Computed values

orthorhombic Cs2CdClI3 (Immm) by r²SCAN -> volume per atom 44.1 Å3/atom
zinc aluminate spinel, -0.5% uniaxial strain along [110] by PBEsol -> volume per atom 9.5 Å3/atom; vs lab value: unstrained ZnAl2O4 (Fd-3m): volume = 9.44 Å³/atom (diffraction)
tetragonal Gd3HfO (P-4m2) by HSE06 -> volume per atom 23.8 Å3/atom
chalcopyrite copper aluminum ditelluride, -0.8% uniaxial strain along [100] by PET-OMat-S (machine-learned potential) -> volume per atom 27.9 Å3/atom
cubic Pt2In (Fm-3m), at 15 GPa by SCAN+rVV10 -> volume per atom 17.4 Å3/atom
MoPtAl (Cmmm) by PBEsol -> volume per atom 15.0 Å3/atom
rhombohedral Al2Ga2BP5 (R3m), R3m order with 0% unlike pairs by PBEsol -> volume per atom 18.5 Å3/atom
monoclinic Sc3GaAl2N6 (Cm), -0.8% uniaxial strain along [001] by PBEsol -> volume per atom 12.0 Å3/atom
tetragonal carbon disulfide (CS2) (P42/mnm) by PET-MAD-S 1.6+D3(BJ) (machine-learned potential) -> volume per atom 26.6 Å3/atom
hexagonal TlRbLa2O4 (P-6m2) by PBEsol -> volume per atom 19.0 Å3/atom
CoNi3Mn2 (P3m1) by PBEsol -> volume per atom 10.3 Å3/atom
TaCo2Al (Fm-3m), +2% biaxial strain in the (110) plane by MACE-MPA-0 (machine-learned potential) -> volume per atom 13.2 Å3/atom